crystal	space group	expt.	theory	remark	volume [Å³ per atom]
MoWAu4	Amm2	-	MACE-MPA-0 (machine-learned potential)	-	17
Y4Al3FeI4	Cm	-	rev-vdW-DF2	-	29
Ca2RuSi2	C2/m	-	DFT (PBEsol)	-	20
RuIr2	Immm	-	MACE-MPA-0 (machine-learned potential)	-	14
TaTi5In2	I4/mmm	-	SG4	-	18
HgAlSCl	P3m1	-	DFT (PBEsol)	doubtful: it relaxed to a cell whose proportions differ from the given one's by over 8%	26
Sc4Hf4Bi3As	I4mm	-	r2SCAN meta-GGA	-	23
TaAs	Cmcm	-	PET-OMAD-S (machine-learned potential)	-	17
FeIrB	Fdd2	-	r2SCAN meta-GGA	-	12
NaOsF6	C2	-	SevenNet-0 (machine-learned potential)	-	16
Zr6RuIn2	P-62m	-	PET-MAD-S 1.6 (machine-learned potential)	-	22
Ni2InSn3	P42/mcm	-	PET-OMat-S (machine-learned potential)	-	20
LiYPo2	R-3m	-	PET-MAD-S 1.6 (machine-learned potential)	-	31
Cd2Zn3S2Se3	Cm	-	PET-OMat-S (machine-learned potential)	-	25
BaScCuSe3	P21/m	-	DFT (PBEsol)	-	24
CsFe2P2	I4/mmm	-	PET-OMat-S (machine-learned potential)	-	21
Sc2Se3	R-3m	-	HSE06+D3	-	25
Au3SnSb2	Fmmm	-	HSE06 hybrid DFT	-	23
tetragonal YNbO4	I41/a	YNbO4 (C2/c): volume 12.36 Å³/atom (diffraction)	DFT (PBEsol)	-	12
LiSrBi	P4/nmm	-	HSE06 hybrid DFT	-	29
ZrTaC2	Pmmn	-	DFT (PBEsol)	-	12
SnCd4SeTe4	Fmmm	-	r2SCAN meta-GGA	-	28
ScZrCo2	Fm-3m	-	SevenNet-0 (machine-learned potential)	-	16
Ba2CoN2	I4/mmm	-	DFT-LDA	-	20